Simulation summary

Q: What does DFT-r2SCAN give for full-Heusler MnNi2Sn?
A: The mean atomic volume is 14 Å3/atom.
Experiment gives it a volume of 13.85 Å³/atom (diffraction).

Q: What does rev-vdW-DF2 give for TaMoTe4 (#187)?
A: The mean atomic volume is 26 Å3/atom.

Q: What does DFT-PBEsol give for BN (F-43m) (at 1.5 GPa)?
A: The mean atomic volume is 6 Å3/atom.
As measured, BN (F-43m) at ambient pressure has a volume of 5.91 Å³/atom (diffraction).

Q: What does DFT-PBEsol give for In7Te10 (#155)?
A: The mean atomic volume is 35 Å3/atom.
In the lab, it shows a volume of 35.52 Å³/atom (diffraction).